Relaxed structures from a DFT study of Re on Ga's site in Ga2O3 (R-3c)

They can include metastable forms and reference structures, such as a clean host or a free molecule. Learned potentials proposed many of the starting structures, and made any amorphous part.

A periodic cell (Ga75O114Re, atomic moments summing to 2 μB), relaxed in r2SCAN:
190
Lattice="7.4783 10.0743 4.4812 12.4638 -1.4392 -4.4812 -4.9855 11.5135 -4.4812" pbc="T T T"
O 8.275 8.423 -7.865
O 5.677 10.203 -7.878
O 8.501 11.583 -7.88
Re 7.467 10.068 -6.939
Ga 7.486 7.144 -6.437
Ga 4.946 11.534 -6.431
Ga 10.004 11.544 -6.448
O 9.215 4.444 -5.601
O 6.493 5.735 -5.6
O 11.484 5.759 -5.606
O 4.226 7.059 -5.602
O 9.22 7.064 -5.6
O 6.721 8.697 -5.557
O 1.741 8.763 -5.606
O 11.709 8.765 -5.602
O 4.01 10.071 -5.604
O 9.022 10.096 -5.577
O 1.737 11.383 -5.601
O 6.677 11.418 -5.55
O 11.717 11.389 -5.601
O 4.217 13.095 -5.598
O 9.215 13.085 -5.604
O 6.493 14.403 -5.602
O 11.485 14.395 -5.601
O 9.212 15.7 -5.605
Ga 7.48 4.307 -4.773
Ga 12.463 4.326 -4.78
Ga 0.007 8.632 -4.78
Ga 4.967 8.623 -4.762
Ga 9.984 8.621 -4.762
Ga 2.485 12.956 -4.772
Ga 7.481 12.98 -4.765
Ga 12.467 12.957 -4.773
Ga 9.964 17.265 -4.78
Ga 12.452 1.463 -4.197
Ga 4.985 5.751 -4.186
Ga 9.967 5.753 -4.19
Ga -2.471 10.076 -4.199
Ga 2.492 10.078 -4.189
Ga 12.464 10.076 -4.188
Ga 4.982 14.395 -4.185
Ga 9.976 14.39 -4.191
Ga 12.451 18.682 -4.208
Ga 7.47 10.079 -4.101
O 8.443 0.003 -3.359
O 10.72 1.309 -3.356
O 8.231 3.007 -3.361
O 13.217 3.026 -3.365
O 5.965 4.314 -3.359
O 10.948 4.32 -3.365
O 3.249 5.628 -3.361
O 8.231 5.627 -3.362
O 13.217 5.635 -3.363
O 0.763 7.325 -3.364
O 5.736 7.321 -3.352
O 10.723 7.324 -3.36
O -1.499 8.63 -3.366
O 3.473 8.638 -3.361
O 8.459 8.632 -3.355
O 13.441 8.636 -3.362
O 0.759 9.947 -3.364
O 10.726 9.944 -3.36
O -1.733 11.649 -3.359
O 3.249 11.644 -3.362
O 8.238 11.648 -3.353
O 13.22 11.641 -3.359
O 0.982 12.955 -3.361
O 5.964 12.96 -3.35
O 10.952 12.951 -3.362
O -1.719 14.283 -3.36
O 3.247 14.263 -3.359
O 8.237 14.261 -3.362
O 13.22 14.257 -3.361
O 15.719 15.93 -3.359
O 5.743 15.961 -3.361
O 10.728 15.958 -3.365
O 8.457 17.266 -3.363
O 13.445 17.262 -3.361
O 10.722 18.572 -3.366
O 5.731 9.945 -3.349
Ga 4.981 2.88 -2.533
Ga 9.969 2.886 -2.535
Ga 14.954 2.889 -2.542
Ga -2.483 7.193 -2.542
Ga 2.494 7.196 -2.534
Ga 7.475 7.188 -2.53
Ga 12.461 7.199 -2.534
Ga 0.005 11.513 -2.536
Ga 4.978 11.522 -2.527
Ga 9.977 11.516 -2.529
Ga 14.954 11.508 -2.532
Ga 2.497 15.832 -2.534
Ga 7.479 15.83 -2.534
Ga 12.46 15.824 -2.536
Ga 9.967 20.141 -2.541
Ga 2.496 4.325 -1.95
Ga 12.46 4.324 -1.952
Ga 0.004 8.637 -1.952
Ga 4.99 17.262 -1.951
Ga 9.971 17.265 -1.952
Ga 4.985 0.002 -1.945
Ga 7.475 4.318 -1.945
Ga 4.984 8.633 -1.934
Ga 9.972 8.636 -1.935
Ga 14.95 8.633 -1.95
Ga 12.464 12.95 -1.946
Ga 2.492 12.954 -1.946
Ga 7.476 12.954 -1.935
Ga 17.447 12.952 -1.947
Ga 0.003 17.268 -1.947
O 4.227 1.571 -1.12
O 1.513 2.894 -1.14
O 6.494 2.881 -1.118
O -0.759 4.192 -1.12
O 4.23 4.193 -1.122
O 9.212 4.192 -1.122
O 1.736 5.892 -1.122
O 6.721 5.887 -1.119
O 11.705 5.889 -1.124
O 16.689 5.882 -1.124
O 4.002 7.197 -1.118
O 8.988 7.197 -1.121
O 13.973 7.194 -1.121
O 1.737 8.508 -1.123
O 6.723 8.508 -1.119
O 11.708 8.506 -1.121
O 16.684 8.5 -1.135
O 4.229 10.204 -1.118
O 9.213 10.204 -1.119
O 14.198 10.201 -1.119
O 1.513 11.513 -1.121
O 6.498 11.511 -1.118
O 11.483 11.511 -1.119
O 16.466 11.512 -1.12
O 4.228 12.822 -1.117
O 9.214 12.821 -1.119
O 14.198 12.817 -1.118
O 1.738 14.521 -1.119
O 6.724 14.522 -1.119
O 11.704 14.517 -1.123
O 4.008 15.825 -1.122
O 8.992 15.829 -1.124
O 1.74 17.137 -1.12
O 6.727 17.138 -1.123
O 4.239 18.828 -1.138
O 6.502 20.148 -1.121
Ga 2.486 1.452 -0.309
Ga 4.983 5.759 -0.294
Ga 9.971 5.759 -0.295
Ga 2.492 10.075 -0.294
Ga 7.478 10.074 -0.285
Ga 12.463 10.072 -0.292
Ga 17.438 10.07 -0.311
Ga 4.989 14.391 -0.294
Ga 9.969 14.39 -0.295
Ga 2.508 18.698 -0.305
Ga 4.991 2.887 0.294
Ga 2.489 7.198 0.294
Ga 7.478 7.194 0.297
Ga 12.465 7.193 0.295
Ga 4.984 11.514 0.299
Ga 9.973 11.513 0.298
Ga 14.947 11.513 0.296
Ga 2.496 15.816 0.294
Ga 7.481 15.833 0.294
O 5.746 4.453 1.121
O 3.474 5.762 1.12
O 8.46 5.754 1.116
O 5.741 7.069 1.121
O 10.729 7.066 1.114
O 3.246 8.764 1.116
O 8.231 8.764 1.121
O 13.218 8.763 1.12
O 5.967 10.076 1.123
O 10.949 10.072 1.121
O 3.247 11.383 1.12
O 8.236 11.381 1.123
O 13.214 11.384 1.123
O 5.745 13.08 1.122
O 10.728 13.083 1.117
O 3.476 14.382 1.122
O 8.459 14.394 1.114
O 5.745 15.698 1.12
Ga 4.984 8.639 1.939
Ga 9.967 8.631 1.942
Ga 7.484 12.952 1.942
Ga 7.477 10.073 2.546
O 6.498 8.628 3.365
O 9.216 9.942 3.363
O 6.72 11.645 3.364

A periodic cell (Ga75O114Re, charge +1, atomic moments summing to 2.9 μB), relaxed in r2SCAN:
190
Lattice="7.4783 10.0743 4.4812 12.4638 -1.4392 -4.4812 -4.9855 11.5135 -4.4812" pbc="T T T"
O 8.264 8.487 -7.854
O 5.709 10.189 -7.854
O 8.461 11.549 -7.854
Re 7.478 10.074 -6.932
Ga 7.477 7.12 -6.43
Ga 4.92 11.552 -6.43
Ga 10.037 11.551 -6.43
O 9.211 4.453 -5.605
O 6.489 5.734 -5.597
O 11.479 5.765 -5.602
O 4.231 7.065 -5.603
O 9.209 7.076 -5.607
O 6.728 8.724 -5.586
O 1.745 8.764 -5.602
O 11.707 8.767 -5.603
O 4.016 10.075 -5.606
O 9.022 10.101 -5.585
O 1.743 11.383 -5.605
O 6.683 11.398 -5.585
O 11.732 11.388 -5.597
O 4.213 13.101 -5.597
O 9.208 13.072 -5.607
O 6.495 14.391 -5.602
O 11.479 14.387 -5.605
O 9.21 15.694 -5.603
Ga 7.479 4.305 -4.768
Ga 12.462 4.328 -4.78
Ga 0.009 8.632 -4.78
Ga 4.959 8.627 -4.759
Ga 9.991 8.617 -4.76
Ga 2.481 12.958 -4.768
Ga 7.484 12.98 -4.759
Ga 12.474 12.96 -4.768
Ga 9.963 17.264 -4.78
Ga 12.444 1.468 -4.212
Ga 4.981 5.751 -4.182
Ga 9.967 5.752 -4.187
Ga -2.459 10.077 -4.212
Ga 2.49 10.081 -4.187
Ga 12.47 10.074 -4.182
Ga 4.982 14.399 -4.182
Ga 9.977 14.392 -4.187
Ga 12.448 18.679 -4.212
Ga 7.478 10.075 -4.061
O 8.452 -0.003 -3.365
O 10.719 1.302 -3.355
O 8.233 3.005 -3.359
O 13.214 3.011 -3.364
O 5.965 4.317 -3.358
O 10.95 4.318 -3.365
O 3.248 5.63 -3.36
O 8.233 5.627 -3.362
O 13.217 5.628 -3.361
O 0.757 7.328 -3.361
O 5.742 7.33 -3.364
O 10.723 7.323 -3.359
O -1.507 8.639 -3.365
O 3.472 8.64 -3.36
O 8.461 8.626 -3.361
O 13.443 8.634 -3.36
O 0.757 9.947 -3.365
O 5.732 9.948 -3.361
O 10.724 9.944 -3.364
O 3.249 11.646 -3.362
O 13.22 11.644 -3.358
O -1.74 11.655 -3.355
O 8.241 11.651 -3.36
O 0.978 12.955 -3.36
O 5.969 12.951 -3.364
O 10.953 12.952 -3.362
O -1.737 14.27 -3.365
O 3.248 14.264 -3.358
O 8.239 14.261 -3.36
O 13.223 14.264 -3.359
O 5.743 15.961 -3.36
O 10.727 15.96 -3.365
O 15.719 15.957 -3.365
O 8.459 17.268 -3.361
O 13.455 17.268 -3.355
O 10.727 18.575 -3.364
Ga 4.984 2.881 -2.535
Ga 9.969 2.89 -2.535
Ga 14.95 2.89 -2.541
Ga -2.48 7.196 -2.541
Ga 2.491 7.196 -2.533
Ga 7.475 7.184 -2.526
Ga 12.465 7.195 -2.533
Ga 0.01 11.51 -2.535
Ga 4.976 11.523 -2.525
Ga 9.983 11.517 -2.526
Ga 14.955 11.512 -2.535
Ga 2.495 15.831 -2.535
Ga 7.478 15.832 -2.533
Ga 12.455 15.824 -2.535
Ga 9.964 20.138 -2.541
Ga 4.991 0.002 -1.951
Ga 17.445 12.957 -1.951
Ga -0.002 17.265 -1.951
Ga 2.492 4.322 -1.947
Ga 7.476 4.316 -1.943
Ga 12.459 4.32 -1.95
Ga 0.004 8.638 -1.95
Ga 4.981 8.631 -1.932
Ga 9.976 8.634 -1.933
Ga 14.952 8.633 -1.947
Ga 2.492 12.955 -1.943
Ga 7.476 12.958 -1.933
Ga 12.465 12.952 -1.943
Ga 4.989 17.268 -1.947
Ga 9.971 17.265 -1.949
O 4.236 1.569 -1.12
O 1.508 2.882 -1.123
O 6.495 2.881 -1.117
O -0.76 4.194 -1.124
O 4.227 4.188 -1.119
O 9.214 4.193 -1.121
O 1.733 5.889 -1.12
O 6.72 5.887 -1.119
O 11.706 5.886 -1.122
O 16.689 5.88 -1.124
O 4.002 7.195 -1.119
O 8.988 7.197 -1.119
O 13.975 7.193 -1.12
O 1.737 8.507 -1.122
O 6.723 8.508 -1.124
O 11.709 8.504 -1.12
O 16.692 8.5 -1.123
O 4.231 10.205 -1.119
O 9.211 10.203 -1.124
O 14.201 10.201 -1.119
O 1.516 11.511 -1.121
O 6.499 11.511 -1.123
O 11.483 11.512 -1.119
O 16.464 11.52 -1.12
O 4.23 12.824 -1.119
O 9.215 12.821 -1.119
O 14.199 12.819 -1.118
O 1.74 14.522 -1.118
O 6.722 14.523 -1.12
O 11.703 14.519 -1.121
O 4.006 15.833 -1.119
O 8.991 15.83 -1.122
O 1.733 17.134 -1.12
O 6.725 17.142 -1.121
O 4.234 18.841 -1.123
O 6.505 20.149 -1.124
Ga 2.506 1.451 -0.317
Ga 4.983 5.757 -0.296
Ga 9.971 5.759 -0.293
Ga 2.494 10.073 -0.293
Ga 7.478 10.075 -0.287
Ga 12.465 10.072 -0.296
Ga 17.432 10.08 -0.316
Ga 4.986 14.394 -0.296
Ga 9.969 14.391 -0.293
Ga 2.496 18.692 -0.317
Ga 4.99 2.886 0.294
Ga 2.489 7.198 0.296
Ga 7.478 7.195 0.299
Ga 12.464 7.193 0.296
Ga 4.984 11.515 0.299
Ga 9.972 11.515 0.298
Ga 14.947 11.514 0.294
Ga 2.496 15.823 0.294
Ga 7.481 15.833 0.296
O 5.742 4.451 1.121
O 3.472 5.759 1.12
O 8.46 5.758 1.122
O 5.742 7.068 1.121
O 10.728 7.066 1.119
O 3.247 8.765 1.119
O 8.231 8.767 1.124
O 13.218 8.764 1.12
O 5.968 10.076 1.124
O 10.95 10.074 1.121
O 3.249 11.383 1.122
O 8.235 11.382 1.124
O 13.217 11.384 1.121
O 5.742 13.082 1.121
O 10.725 13.084 1.123
O 3.475 14.389 1.121
O 8.459 14.393 1.119
O 5.744 15.702 1.12
Ga 4.985 8.636 1.936
Ga 9.971 8.635 1.936
Ga 7.478 12.953 1.936
Ga 7.478 10.074 2.54
O 6.501 8.631 3.369
O 9.217 9.95 3.369
O 6.716 11.642 3.369

A periodic cell (Ga75O114Re, charge +3, atomic moments summing to 1 μB), relaxed in r2SCAN with forces of up to 0.13 eV/Å left:
190
Lattice="7.4783 10.0743 4.4812 12.4638 -1.4392 -4.4812 -4.9855 11.5135 -4.4812" pbc="T T T"
O 8.253 8.734 -7.843
O 5.838 10.145 -7.85
O 8.344 11.516 -7.79
Re 7.496 10.077 -6.921
Ga 7.436 7.058 -6.374
Ga 4.886 11.594 -6.417
Ga 10.084 11.583 -6.418
O 9.199 4.485 -5.618
O 6.467 5.701 -5.579
O 11.464 5.789 -5.611
O 4.244 7.067 -5.614
O 9.184 7.13 -5.648
O 6.743 8.745 -5.599
O 1.77 8.77 -5.61
O 11.698 8.784 -5.617
O 4.049 10.081 -5.632
O 9.002 10.138 -5.617
O 6.7 11.347 -5.618
O 1.769 11.387 -5.617
O 11.752 11.395 -5.596
O 4.21 13.121 -5.587
O 9.194 13.065 -5.626
O 6.496 14.382 -5.61
O 11.47 14.374 -5.618
O 9.208 15.689 -5.611
Ga 7.481 4.287 -4.752
Ga 12.457 4.349 -4.79
Ga 0.037 8.627 -4.792
Ga 2.476 12.968 -4.759
Ga 12.487 12.97 -4.762
Ga 9.961 17.261 -4.792
Ga 4.945 8.628 -4.749
Ga 10 8.621 -4.743
Ga 7.494 12.996 -4.739
Ga -2.373 10.107 -4.285
Ga 12.414 1.497 -4.245
Ga 4.973 5.747 -4.17
Ga 9.967 5.75 -4.189
Ga 2.489 10.092 -4.19
Ga 12.479 10.079 -4.179
Ga 4.985 14.408 -4.176
Ga 9.985 14.399 -4.193
Ga 12.449 18.649 -4.236
Ga 7.474 10.067 -3.956
O 8.491 -0.022 -3.382
O 8.237 3 -3.36
O 13.205 3.006 -3.373
O 5.97 4.32 -3.35
O 10.95 4.316 -3.374
O 3.241 5.638 -3.36
O 8.235 5.63 -3.371
O 13.214 5.626 -3.369
O 0.749 7.341 -3.366
O 5.745 7.338 -3.376
O 10.719 7.324 -3.369
O 8.466 8.615 -3.365
O 13.444 8.635 -3.364
O -1.517 8.669 -3.376
O 3.472 8.65 -3.366
O 10.718 9.95 -3.379
O 0.751 9.956 -3.377
O 5.718 9.959 -3.366
O -1.75 11.682 -3.366
O 3.249 11.651 -3.367
O 8.25 11.655 -3.373
O 13.222 11.651 -3.356
O 5.977 12.946 -3.379
O 0.976 12.965 -3.362
O 10.958 12.96 -3.371
O -1.764 14.258 -3.385
O 3.253 14.267 -3.353
O 8.248 14.263 -3.361
O 13.232 14.275 -3.361
O 5.75 15.967 -3.361
O 10.738 15.967 -3.377
O 15.714 16.029 -3.38
O 8.472 17.273 -3.367
O 10.749 18.574 -3.37
O 10.711 1.284 -3.347
O 13.501 17.283 -3.346
Ga 14.937 2.898 -2.552
Ga -2.476 7.222 -2.553
Ga 9.976 20.129 -2.551
Ga 4.991 2.885 -2.545
Ga 9.969 2.901 -2.535
Ga 2.485 7.206 -2.536
Ga 7.471 7.172 -2.517
Ga 12.467 7.195 -2.539
Ga 0.02 11.518 -2.536
Ga 4.968 11.538 -2.516
Ga 9.997 11.528 -2.523
Ga 14.956 11.519 -2.543
Ga 2.497 15.829 -2.544
Ga 7.487 15.841 -2.536
Ga 12.448 15.82 -2.535
Ga 5.024 0.002 -1.981
Ga 12.455 4.323 -1.954
Ga 14.96 8.632 -1.951
Ga 0.008 8.654 -1.954
Ga 17.442 12.986 -1.968
Ga -0.022 17.253 -1.977
Ga 9.978 17.261 -1.955
Ga 2.489 4.328 -1.95
Ga 7.479 4.316 -1.935
Ga 4.976 8.633 -1.924
Ga 9.984 8.634 -1.924
Ga 2.493 12.962 -1.937
Ga 7.476 12.971 -1.922
Ga 12.47 12.957 -1.939
Ga 4.995 17.279 -1.95
O 6.532 20.149 -1.155
O 4.274 1.567 -1.138
O 1.5 2.871 -1.106
O 6.499 2.886 -1.118
O -0.766 4.208 -1.135
O 4.22 4.183 -1.119
O 9.219 4.198 -1.122
O 1.727 5.893 -1.128
O 6.72 5.89 -1.121
O 11.708 5.89 -1.126
O 16.699 5.876 -1.131
O 3.999 7.197 -1.124
O 8.989 7.201 -1.118
O 13.984 7.193 -1.128
O 1.737 8.515 -1.125
O 6.725 8.516 -1.131
O 11.717 8.506 -1.126
O 16.72 8.498 -1.109
O 4.235 10.211 -1.118
O 9.211 10.206 -1.133
O 14.22 10.202 -1.12
O 1.517 11.515 -1.123
O 6.503 11.515 -1.13
O 11.487 11.513 -1.126
O 16.466 11.546 -1.131
O 4.233 12.834 -1.121
O 9.215 12.822 -1.123
O 14.201 12.818 -1.12
O 1.746 14.528 -1.118
O 6.72 14.536 -1.123
O 11.7 14.521 -1.122
O 8.992 15.835 -1.123
O 4.003 15.859 -1.111
O 1.709 17.109 -1.137
O 6.728 17.154 -1.126
O 4.228 18.876 -1.101
Ga 2.562 1.47 -0.37
Ga 17.423 10.11 -0.356
Ga 2.472 18.639 -0.387
Ga 4.978 5.757 -0.309
Ga 9.974 5.762 -0.296
Ga 2.495 10.079 -0.295
Ga 7.48 10.08 -0.291
Ga 12.478 10.076 -0.313
Ga 4.984 14.408 -0.304
Ga 9.969 14.394 -0.295
Ga 4.998 2.897 0.288
Ga 2.484 7.203 0.288
Ga 7.479 7.195 0.294
Ga 12.473 7.193 0.287
Ga 4.984 11.522 0.298
Ga 9.978 11.521 0.29
Ga 14.955 11.511 0.286
Ga 2.502 15.829 0.293
Ga 7.481 15.841 0.291
O 5.741 4.454 1.113
O 3.466 5.76 1.108
O 8.462 5.769 1.134
O 5.744 7.069 1.117
O 10.733 7.068 1.117
O 3.248 8.768 1.118
O 8.237 8.77 1.125
O 13.234 8.764 1.105
O 5.97 10.079 1.127
O 10.96 10.083 1.11
O 3.255 11.386 1.128
O 8.239 11.388 1.123
O 13.229 11.385 1.111
O 5.739 13.093 1.114
O 10.724 13.085 1.128
O 3.477 14.406 1.12
O 8.459 14.398 1.118
O 5.741 15.722 1.112
Ga 4.984 8.634 1.916
Ga 9.984 8.643 1.895
Ga 7.473 12.963 1.914
Ga 7.483 10.082 2.522
O 6.529 8.629 3.385
O 9.226 9.977 3.376
O 6.714 11.643 3.37

A periodic cell (Ga31O48Re, charge +4), relaxed in HSE06 with forces of up to 0.36 eV/Å left:
80
Lattice="-4.9855 -8.6352 0 -9.971 0 0 -4.9855 -2.8784 -8.9624" pbc="T T T"
Ga -14.954 -8.636 -8.663
Ga -10.053 -8.556 -8.747
Ga -7.503 -4.43 -8.747
Ga -12.349 -4.287 -8.747
O -13.931 -10.092 -7.857
O -16.725 -8.79 -7.857
O -9.239 -7.081 -7.859
O -14.205 -7.02 -7.857
O -11.479 -5.73 -7.861
O -9.187 -4.461 -7.859
O -9.198 -10.167 -7.78
O -11.734 -8.8 -7.832
O -6.448 -5.765 -7.834
O -14.172 -4.22 -7.779
O -6.532 -2.877 -7.779
O -11.724 -2.704 -7.832
Ga -12.446 -7.155 -7.032
Ga -7.52 -7.203 -7.033
Ga -9.94 -2.913 -7.033
Re -4.982 -2.881 -6.911
Ga -17.279 -10.024 -6.377
Ga -12.586 -9.958 -6.377
Ga -14.994 -5.928 -6.376
Ga -9.969 -5.758 -6.419
O -8.263 -8.561 -5.65
O -8.396 -2.88 -5.651
O -10.755 -10.257 -5.627
O -15.62 -10.212 -5.586
O -13.259 -8.431 -5.587
O -15.983 -7.273 -5.585
O -10.963 -7.198 -5.617
O -8.224 -5.901 -5.618
O -13.248 -5.839 -5.648
O -10.721 -4.177 -5.618
O -5.682 -4.195 -5.634
O -13.467 -2.828 -5.635
Ga -9.956 -8.595 -4.762
Ga -12.433 -4.35 -4.762
Ga -7.516 -4.33 -4.763
Ga -14.953 -8.637 -4.699
Ga -12.46 -7.202 -4.178
Ga -7.471 -7.193 -4.177
Ga -9.974 -2.878 -4.177
Ga -4.985 -2.877 -3.916
O -11.464 -8.647 -3.391
O -9.195 -7.332 -3.367
O -11.721 -5.638 -3.366
O -6.72 -5.607 -3.391
O -8.991 -4.301 -3.367
O -4.002 -4.345 -3.37
O -11.721 -3.019 -3.389
O -6.745 -2.997 -3.367
O -4.202 -1.295 -3.366
O -6.495 -8.634 -3.339
O -14.195 -7.326 -3.338
O -9.216 -1.31 -3.338
Ga -9.969 -5.758 -2.572
Ga -5.008 -5.783 -2.558
Ga -2.454 -1.45 -2.557
Ga -7.487 -1.406 -2.556
Ga -14.955 -8.636 -1.916
Ga -9.926 -8.637 -1.948
Ga -12.483 -4.357 -1.948
Ga -7.498 -4.282 -1.948
O -5.754 -4.43 -1.157
O -3.257 -2.776 -1.156
O -5.939 -1.438 -1.156
O -8.188 -8.78 -1.083
O -13.209 -8.735 -1.083
O -10.663 -7.076 -1.137
O -5.774 -7.079 -1.083
O -13.475 -5.791 -1.084
O -8.483 -5.702 -1.136
O -10.761 -4.503 -1.137
O -8.246 -2.707 -1.085
O -10.925 -1.463 -1.082
Ga -12.368 -7.174 -0.39
Ga -7.543 -7.129 -0.389
Ga -9.997 -2.974 -0.391
Ga -4.983 -2.881 -0.297

A periodic cell (Ga31O48Re, charge +3, net moment 1 μB), relaxed in HSE06 with forces of up to 0.30 eV/Å left:
80
Lattice="-4.9855 -8.6352 0 -9.971 0 0 -4.9855 -2.8784 -8.9624" pbc="T T T"
Ga -12.344 -4.292 -8.758
Ga -14.945 -8.637 -8.666
Ga -10.022 -8.595 -8.715
Ga -7.485 -4.374 -8.701
O -13.95 -10.087 -7.852
O -16.709 -8.772 -7.856
O -9.233 -7.074 -7.855
O -14.208 -7.011 -7.852
O -11.483 -5.731 -7.858
O -9.196 -4.455 -7.852
O -9.119 -10.094 -7.777
O -11.73 -8.78 -7.83
O -6.445 -5.757 -7.829
O -14.189 -4.207 -7.825
O -6.611 -2.801 -7.835
O -11.716 -2.717 -7.85
Ga -12.451 -7.161 -7.033
Ga -7.515 -7.195 -7.03
Ga -9.956 -2.903 -7.027
Re -4.966 -2.889 -6.917
Ga -17.333 -10.018 -6.409
Ga -12.561 -9.992 -6.408
Ga -15.005 -5.908 -6.36
Ga -9.971 -5.756 -6.422
O -10.743 -10.259 -5.626
O -15.659 -10.212 -5.596
O -13.251 -8.455 -5.596
O -8.257 -8.532 -5.627
O -15.979 -7.268 -5.582
O -10.964 -7.198 -5.614
O -8.23 -5.898 -5.614
O -13.251 -5.84 -5.648
O -10.728 -4.182 -5.614
O -5.72 -4.206 -5.611
O -8.424 -2.874 -5.63
O -13.446 -2.825 -5.629
Ga -9.958 -8.604 -4.764
Ga -12.441 -4.343 -4.76
Ga -7.518 -4.329 -4.768
Ga -14.955 -8.651 -4.718
Ga -12.462 -7.206 -4.183
Ga -7.475 -7.202 -4.173
Ga -9.977 -2.882 -4.183
Ga -4.989 -2.893 -3.965
O -11.466 -8.652 -3.393
O -14.194 -7.328 -3.353
O -9.201 -7.335 -3.363
O -11.719 -5.64 -3.37
O -6.723 -5.616 -3.383
O -8.992 -4.308 -3.36
O -4.001 -4.345 -3.361
O -11.719 -3.02 -3.38
O -6.743 -3.005 -3.362
O -4.209 -1.309 -3.369
O -6.495 -8.642 -3.342
O -9.216 -1.316 -3.347
Ga -9.969 -5.764 -2.563
Ga -7.485 -1.417 -2.563
Ga -5.006 -5.787 -2.545
Ga -2.463 -1.452 -2.542
Ga -14.953 -8.639 -1.925
Ga -9.933 -8.637 -1.947
Ga -12.479 -4.35 -1.945
Ga -7.49 -4.302 -1.939
O -5.934 -1.45 -1.159
O -8.2 -8.781 -1.098
O -13.201 -8.744 -1.105
O -10.681 -7.078 -1.137
O -5.756 -7.073 -1.109
O -13.46 -5.784 -1.094
O -8.47 -5.728 -1.122
O -10.75 -4.499 -1.137
O -5.746 -4.44 -1.142
O -3.238 -2.769 -1.133
O -8.244 -2.719 -1.088
O -10.922 -1.463 -1.092
Ga -12.391 -7.178 -0.365
Ga -9.999 -2.965 -0.383
Ga -7.505 -7.163 -0.348
Ga -4.967 -2.889 -0.296

A periodic cell (Ga31O48Re, charge +2, net moment 2 μB), relaxed in HSE06 with forces of up to 0.23 eV/Å left:
80
Lattice="-4.9855 -8.6352 0 -9.971 0 0 -4.9855 -2.8784 -8.9624" pbc="T T T"
Ga -14.952 -8.639 -8.671
Ga -9.99 -8.617 -8.692
Ga -7.49 -4.373 -8.704
Ga -12.401 -4.297 -8.714
O -9.021 -10.081 -7.865
O -16.694 -8.758 -7.852
O -9.224 -7.068 -7.85
O -14.199 -7.043 -7.85
O -11.479 -5.741 -7.853
O -6.625 -2.807 -7.852
O -13.945 -10.085 -7.848
O -11.718 -8.783 -7.83
O -6.464 -5.761 -7.841
O -9.198 -4.453 -7.848
O -14.154 -4.342 -7.823
O -11.697 -2.727 -7.844
Ga -12.447 -7.171 -7.03
Ga -7.5 -7.193 -7.026
Ga -9.954 -2.897 -7.029
Re -4.984 -2.902 -6.93
Ga -17.364 -10.026 -6.437
Ga -12.54 -9.998 -6.401
Ga -14.974 -5.867 -6.401
Ga -9.971 -5.756 -6.424
O -15.678 -10.208 -5.601
O -10.739 -10.219 -5.608
O -13.245 -8.465 -5.592
O -8.245 -8.525 -5.617
O -15.961 -7.238 -5.589
O -10.958 -7.195 -5.61
O -13.23 -5.862 -5.625
O -8.234 -5.895 -5.609
O -10.728 -4.183 -5.611
O -5.729 -4.234 -5.595
O -8.424 -2.875 -5.628
O -13.454 -2.843 -5.627
Ga -9.958 -8.606 -4.769
Ga -12.446 -4.34 -4.763
Ga -7.511 -4.33 -4.766
Ga -14.962 -8.641 -4.737
Ga -12.464 -7.2 -4.18
Ga -7.474 -7.196 -4.179
Ga -9.978 -2.877 -4.186
Ga -4.999 -2.884 -3.993
O -11.47 -8.645 -3.383
O -6.498 -8.637 -3.35
O -14.199 -7.325 -3.355
O -9.205 -7.33 -3.36
O -11.714 -5.633 -3.367
O -6.726 -5.617 -3.371
O -8.996 -4.31 -3.367
O -4.006 -4.333 -3.363
O -11.721 -3.013 -3.381
O -6.745 -3.001 -3.355
O -9.219 -1.313 -3.358
O -4.215 -1.308 -3.362
Ga -9.972 -5.76 -2.554
Ga -5 -5.778 -2.539
Ga -7.491 -1.415 -2.545
Ga -2.469 -1.445 -2.544
Ga -14.955 -8.637 -1.929
Ga -9.954 -8.634 -1.938
Ga -12.469 -4.336 -1.941
Ga -7.489 -4.306 -1.937
O -13.206 -8.757 -1.128
O -8.213 -8.773 -1.102
O -10.709 -7.073 -1.126
O -5.758 -7.073 -1.117
O -13.453 -5.765 -1.118
O -8.47 -5.738 -1.125
O -10.738 -4.474 -1.134
O -5.749 -4.448 -1.128
O -3.25 -2.763 -1.133
O -8.242 -2.736 -1.102
O -10.935 -1.459 -1.11
O -5.949 -1.445 -1.138
Ga -12.44 -7.186 -0.333
Ga -7.499 -7.166 -0.341
Ga -9.982 -2.93 -0.346
Ga -4.983 -2.888 -0.293
